Calculations on Mn2CoGe [F-43m, No. 216] (under biaxial strain of -2% in the (001) plane) with HSE06 (remark: doubtful: the run may have ended in a false, metastable or unconverged electronic or spin state) yield a net magnetic moment μ of 2.25 μ_B/atom. In experiments on unstrained Mn2CoGe (F-43m), the saturation moment per atom is 0.7475 μB (polycrystal, 5 K, SQUID).